Calculations on IrPt₃Si₈ (Pm3̄m, cubic) with MACE-MPA-0 (machine-learned potential) yield a K_0 of 157 GPa.
Calculations on Ni₂In (Fd3̄m, cubic) with N12-SX yield a density of states within about 0.2 eV of the Fermi energy of 0.675 states/eV per atom.
Calculations on Ru2Si (P-62m) with HSE06 yield a density of states within about 0.2 eV of the Fermi energy of 0.260 states/eV per atom.
With HSEsol, we obtain for Ba₂InSi₃ (Cm, monoclinic) a mean atomic volume of 27.1 A^3/atom.
With r2SCAN, we obtain for ordered GeS₀.₂Te₀.₈ (R3̄m, rhombohedral) a mean atomic volume of 25.1 A^3/atom.
Calculations on Zn₃Ga₂ (P3̄m1, trigonal) with PBEsol yield a wavenumber of the lowest-lying optical phonon at the Brillouin zone centre (negative if imaginary) of 68.81 cm⁻¹.
With HSE06, we obtain for Ni4MgSb (C2/m) (on the lattice of Ni4ZnSb) a calculated band gap of 0.00 eV.
As measured, BaS2 (C2/c) has a volume of 29.04 Å³/atom (diffraction). With PBEsol, we obtain for BaS2 (Immm) a mean atomic volume of 29.0 A^3/atom.
With N12, we obtain for SrMg2H6 (P4/mmm) (at 8 GPa) a wavenumber of the lowest-lying optical phonon at the Brillouin zone centre (negative if imaginary) of 186.8 cm⁻¹, an ε_∞ (isotropic average) of 3.754, a static refractive index n(0) averaged over directions of 1.938 and a Δn (n_e − n_o) of -0.140.
Calculations on Mg₄LaAg (P4/mmm, tetragonal) (on the lattice of Mg4ScAg) with r2SCAN (remark: without LO-TO splitting) yield a highest phonon wavenumber at q = 0 (without LO–TO splitting) of 287 cm⁻¹.
Experimentally, Rb2O (Fm-3m) has a density of 4 g/cm³. Calculations on Rb₂O (P4₂/mnm, tetragonal) with PBEsol yield a mass per unit volume of 3.473 g/cm^3, a ⟨d_NN⟩ of 2.760 Å, a cell length a of 6.425 Å, a unit-cell edge length c of 4.330 Å and an average Rb-site bond length (3 nearest neighbors) of 2.784 Å.
With LDA, we obtain for Rb₂NaLiS₂ (P4̄m2, tetragonal) (remark: doubtful: it includes the strain energy of another functional's geometry) an E_form of -1.23 eV/atom.
Calculations on CuAu-ordered Al₀.₅Ga₀.₅N with PET-MAD-S 1.6 (machine-learned potential) yield a ΔH_mix relative to AlN (F4̄3m) and GaN (F4̄3m) of -2.714 meV per atom.
Calculations on InAl₂N₃ (I4̄m2, tetragonal) with PBEsol yield a wavenumber of the lowest-lying optical phonon at the Brillouin zone centre (negative if imaginary) of 155.6 cm⁻¹, an ε_∞ (isotropic average) of 5.658 and a static refractive index n(0) averaged over directions of 2.379.
With r2SCAN, we obtain for ordered Mg₀.₇₅Zn₀.₂₅O (C2/m, monoclinic) (+0.75% biaxial strain in the (100) plane) a distance from oxygen to the furthest atom in its first coordination sphere of 2.145 Å and a lattice strain Δd/d_0 of the (100) planes of -0.341 %.
Calculations on TiTe (Pnma, orthorhombic) (on the lattice of ZrTe) with HSE06 yield a calculated band gap of 0.00 eV.
With r2SCAN, we obtain for LaIrRh (Imma, orthorhombic) (remark: without LO-TO splitting) a highest phonon wavenumber at q = 0 (without LO–TO splitting) of 215 cm⁻¹.
With r2SCAN, we obtain for PdGeTe (Pmn2₁, orthorhombic) an E_form of -0.29 eV/atom.
Calculations on Cs2SnCl5I (I4mm) (on the lattice of Cs2GeCl5I) with DD-r2SCANH yield a calculated smallest direct gap of 4.029 eV.
Calculations on PtSnSeS₂ (C2/m, monoclinic) (-0.75% biaxial strain in the (010) plane) with HISS yield a calculated smallest direct gap of 2.334 eV.
Calculations on Y₃CuZn₃Si₂ (P6̄2m, hexagonal) with r2SCAN yield a mean atomic volume of 18.7 A^3/atom.
Calculations on SnTeS4 (P2/m) with PET-MAD-S 1.6+D3(BJ) (machine-learned potential) yield a mean atomic volume of 23.7 A^3/atom.
With r2SCAN, we obtain for Nb₅Cr (Cmmm, orthorhombic) (at 10 GPa) a mean atomic volume of 16.1 A^3/atom.
Calculations on ZrTi₂AlB (P4/mmm, tetragonal) with r2SCAN (remark: without LO-TO splitting) yield a highest phonon wavenumber at q = 0 (without LO–TO splitting) of 676 cm⁻¹.